Computed values

crystal  space group  theory  remark  calculated energy band gap [eV]  lab value
GaAlN2  P3m1  r²SCAN  -  3.4  -
CaCdO2  R-3m  TASK  -  3.4  Cd0.5Ca0.5O (alloy, Fm-3m): optical gap = 2.83 eV
LaSeS  No. 14  r²SCAN  -  0.1  -
MgZnNBr  Pna21  r²SCAN  -  2.9  -
TlAgMn₃Te₄  No. 46  HSE06  -  1.9  -
RbIn5Te8  I-4m2  HSE06  -  1.2  -
BeCl2  I41/acd  HSE06  -  7.7  -
ZnInAsTe  R3m  HSE06  -  1.0  -
Si₂P₂S  No. 36  DD-r²SCANH  -  2.5  -
Ba₂NdAlO₅  No. 4  r²SCAN+rVV10  4f levels left out  4.5  -
MgSn3Se4S2Cl2  P-3m1  r²SCAN+rVV10  -  0.9  -
Ag₃PO₄  No. 218  HSE06  -  1.8  -
CsYTe₂  No. 166  HSE06  -  2.0  -
RbSi3As3  Pmn21  r²SCAN+rVV10  -  1.0  -
AgPdCrO4  Pnma  r²SCAN+U  -  0.4  -
La₃YO₆  No. 148  HSE06  -  5.4  -